Simulation summary

alpha-CaB4O7
functional: revPBE
computed band gap Eg: 5.68 eV

orthorhombic TiOBr (Pmmn, orthorhombic)
functional: r2SCANh
cell volume per atom: 19.4 Å^3/atom
measured: volume = 18.77 Å³/atom (diffraction)

beta-PbF2
functional: RPBE
static dielectric constant κ: 59.8
measured: static permittivity = 29 (fluorite, single crystal, 298 K)

tetragonal AuI (P42/ncm, tetragonal)
functional: PBE0
computed direct gap Eg^dir: 4.16 eV

columbite-(Mn) (MnNb2O6)
functional: GGA-PBE
unit-cell parameter a: 14.447 Å
b lattice parameter: 5.823 Å
c lattice constant: 5.098 Å
measured: a = 14.424, b = 5.761, c = 5.084 Å (diffraction, on the paper's own axes)

orthorhombic BaV2O5(SeO3) (Pnma, orthorhombic)
functional: r2SCANh
computed band gap Eg: 2.98 eV
measured: band gap = 2.13 eV (powder, UV-vis diffuse reflectance)

rock-salt RbF
functional: PET-MAD (a learned potential that was trained on r2SCAN), at its own relaxed structure and not DFT's
heat of formation: -2.89 eV/atom
measured: formation enthalpy = -557.7 kJ/mol (298 K)

monoclinic NbSe3 (P21/m, monoclinic)
functional: AM05, Reuss's bound, as under hydrostatic pressure
bulk modulus B0: 3 GPa

tetragonal BiOBr, on the r2SCAN+rVV10 structure
functional: r2SCANh
computed direct gap Eg^dir: 3.35 eV
measured: smallest direct gap = 3.0 eV (293 K, optical absorption)

cubic YNiSb (F-43m, cubic)
functional: BEEF-vdW
cell volume per atom: 21.8 Å^3/atom
measured: volume = 20.96 Å³/atom (diffraction)

hexagonal Sc5Ga3 (P63/mcm, hexagonal)
functional: vdW-DF2
magnetic moment: 0.00 μB per atom

C15 Laves phase CeIr2
functional: OFR2
magnetic moment: 0.00 μB per atom

zircon-type HoPO4
functional: HSEsol
unit-cell parameter a: 6.818 Å
c lattice constant: 5.946 Å
measured: a = 6.882, c = 6.025 Å (tetragonal)

rutile CrO2
functional: r2SCANh
computed band gap Eg: 0.00 eV

scheelite-type HfGeO4
functional: HSE06+D3
bulk modulus B0: 249 GPa
measured: bulk modulus = 242 GPa

cubic Y3Fe5O12 (Ia-3d, cubic)
functional: r²SCAN
cell volume per atom: 12.0 Å^3/atom
measured: volume = 11.79 Å³/atom (diffraction)